First-principles data

Experimentally, GaN (P63mc) has a volume of 11.52 Å³/atom (diffraction).
Task: estimate the PBEsol+D3(BJ) result for zinc-blende GaN (space group F-43m).
Answer: volume 11 Å³ per atom